Computed values

SnSi3 in P-3m1, #164, [0001] axis strained uniaxially by +4.5%
functional: GFN1-xTB (tight binding)
V/N: 24.6 Å3/atom

HfWSi in Pnma, #62
functional: BEEF-vdW
V/N: 16.6 Å3/atom

CdZn4Se5 in R3m, #160, in the unit cell of CdZn4S5
functional: HSE06
calculated band gap: 2.41 eV
experiment: Cd0.2Zn0.8Se (alloy, zincblende, F-43m): band gap 2.37 eV (film, 300 K, spectroscopic ellipsometry)

Li2CuAs in P6_3/mmc, #194
functional: vdW-DF3-opt1
near-Fermi-level density of states (DOS, window half-width ≈ 0.2 eV): 0.081 states/eV per atom

CuAgZnSiSe4 in I-4, #82
functional: PBEsol
polycrystalline transverse sound velocity: 2.060 km/s
Debye characteristic temperature from elastic data: 245.6 K

NaBaP in P-62m, #189
functional: PET-OMAD-S (machine-learned potential)
G_H: 18.60 GPa
Young's modulus (Voigt–Reuss–Hill average): 47.37 GPa
elastic stiffness constant C11: 52.38 GPa
elastic stiffness constant C12: 26.23 GPa
elastic stiffness constant C13: 22.48 GPa
elastic stiffness constant C33: 67.68 GPa

ScAlN2 in P-4m2, #115, (001) in-plane biaxial strain of -1%
functional: r²SCAN
strain along the (001) plane normal: 1.180 %

Ti2IrSi3 in P4/mmm, #123
functional: r²SCAN
crystallographic density D_x: 7.375 g/cc
average nearest-neighbour interatomic distance: 2.634 Å
lattice constant a: 2.814 Å
unit-cell parameter c: 10.58 Å
mean Ti-site bond distance (CN = 8): 2.706 Å

LaPdNiZn in R3m, #160
functional: PBEsol
bulk modulus B_0: 88 GPa

LaPdMnGe2 in I-4m2, #119
functional: LDA
remark: doubtful: it includes the strain energy of another functional's geometry
heat of formation: -0.57 eV/atom

Sc2NaCuO4 in R-3m, #166, 2/2 SL
functional: PBEsol
V/N: 13.3 Å3/atom

InGa2BAs4 in Cm, #8
functional: r2SCAN+D3(BJ)-ATM+SOC
remark: doubtful: the gap is so narrow that the bands may be inverted
m_e*: 0.06 m0

ScZrAg4 in P4/mmm, #123
functional: rVV10
calculated band gap: 0.00 eV

Cu2InGaTe2Se2 in P1, #1
functional: r2SCAN+D4
calculated direct band gap: 0.486 eV

Ti3RuAl3Sn2 in P-62m, #189
functional: MACE-MPA-0 (machine-learned potential)
heat of formation: -0.33 eV/atom

InGaAl2N4 in Amm2, #38, (001) in-plane biaxial strain of -1.5%
functional: PBEsol
V/N: 11.7 Å3/atom

Mg3Te2S in Cc, #9, (001) in-plane biaxial strain of +0.75%
functional: r²SCAN
E_strain: 0.839 meV/atom
average in-plane normal stress (+ tensile, − compressive): 0.601 GPa

Sc2InY2N5 in C2/m, #12
functional: PBEsol
remark: doubtful
total (electronic + ionic) dielectric constant: 62.3

Ta2NbMo3C3 in P3m1
functional: PET-OMat-S (machine-learned potential)
elastic stiffness constant C44: 89.17 GPa
Poisson's ratio ν_H in the Hill approximation: 0.300
longitudinal sound velocity v_l (polycrystalline): 6.034 km/s
polycrystalline transverse sound velocity: 3.224 km/s
Debye characteristic temperature from elastic data: 452.3 K

fluorite-type PtAl2 in Fm-3m
functional: r2SCAN+rVV10
remark: doubtful
near-Fermi-level density of states (DOS, window half-width ≈ 0.4 eV): 0.326 states/eV per atom

In3BN2P2 in P-4m2, #115, (001) in-plane biaxial strain of +0.75%
functional: PBEsol
near-Fermi-level density of states (DOS, window half-width ≈ 0.2 eV): 0.114 states/eV per atom
E_strain: 0.856 meV/atom
average in-plane normal stress (+ tensile, − compressive): 1.123 GPa

PdCu7 in Fm-3m, #225
functional: EAM (force field)
G_H: 35.22 GPa
Young's modulus (Voigt–Reuss–Hill average): 96.62 GPa
elastic stiffness constant C11: 145.8 GPa
elastic stiffness constant C12: 115.5 GPa
elastic stiffness constant C44: 61.22 GPa
Poisson's ratio ν_H in the Hill approximation: 0.372

C40 CrSi2 in P6_222, #180, -3% biaxial strain in (0001), no Poisson relaxation
functional: BLYP
minimum optical phonon frequency ω_min at the Γ point (imaginary modes negative): 209.6 cm^-1

Sc7InN8 in I4/mmm
functional: PBEsol
elastic stiffness constant C44: 160.0 GPa
Poisson's ratio ν_H in the Hill approximation: 0.206
longitudinal sound velocity v_l (polycrystalline): 9.100 km/s
polycrystalline transverse sound velocity: 5.535 km/s
Debye characteristic temperature from elastic data: 810.6 K

Pd2PtCu in P4/mmm, #123
functional: N12
near-Fermi-level density of states (DOS, window half-width ≈ 0.2 eV): 1.483 states/eV per atom
Fermi-surface average of v_F: 2.512 10⁵ m/s
G_H: 58.23 GPa
Young's modulus (Voigt–Reuss–Hill average): 158.4 GPa
elastic stiffness constant C11: 301.1 GPa
elastic stiffness constant C12: 110.4 GPa

CdHgMg5S7 in R3m, #160
functional: r²SCAN
crystallographic density D_x: 3.321 g/cc
average nearest-neighbour interatomic distance: 2.464 Å
lattice constant a: 4.055 Å
unit-cell parameter c: 69.41 Å
mean Mg-site bond distance (CN = 4): 2.462 Å

Y2PtGa in Amm2, #38
functional: PET-OMat-S (machine-learned potential)
max. Γ phonon freq. (computed cell): 188.6 cm^-1

LaYGa2Ge2 in P-3m1, #164
functional: WC
near-Fermi-level density of states (DOS, window half-width ≈ 0.2 eV): 0.312 states/eV per atom

Al in Im-3m, #229
functional: PBEsol
near-Fermi-level density of states (DOS, window half-width ≈ 0.2 eV): 0.428 states/eV per atom
ħω_p (directional average): 13.59 eV
orientation-averaged ρλ product: 4.470 10⁻¹⁶ Ω m²
E − E_fcc: 106.3 meV/atom
experiment: Al (Fm-3m): plasma energy 15.1 eV (Drude plasma energy), product of resistivity and mean free path 7.6 10⁻¹⁶ Ω m² (single crystal, by Fuchs' model, residual resistivity against thickness)

Ti5Mo in Cmmm
functional: PBEsol
minimum optical phonon frequency ω_min at the Γ point (imaginary modes negative): 95.59 cm^-1

Pb3S2Se in Immm
functional: optB88-vdW
calculated direct band gap: 0.594 eV

Cu4Zr2Se5S in Cm, #8
functional: HSE06
crystallographic density D_x: 5.731 g/cc
average nearest-neighbour interatomic distance: 2.418 Å
lattice constant a: 19.09 Å
lattice parameter b: 3.860 Å
unit-cell parameter c: 6.822 Å
conventional unit cell angle β: 95.39 degrees